DFT results

compound  symmetry  case  method  result  measured
Y8As3Te4Se  R-3m  Lu_Y (next to 3 As and 3 Te), 1/16 substitution  optPBE-vdW  near-Fermi-level density of states (DOS, window half-width ≈ 0.4 eV) 0.411 states/eV per atom  -
NiZrSi  P6_3mc  -  DFT (PBEsol)  calculated bandgap 0.00 eV  -
Co3Ag  Pmmn  -  r2SCAN meta-GGA  compression modulus 132 GPa  -
molybdenum (Mo)  Pm-3n  -  MEAM (force field)  cell volume per atom 15.8 Å³ per atom  Mo (Im-3m): volume 15.57 Å³/atom (diffraction)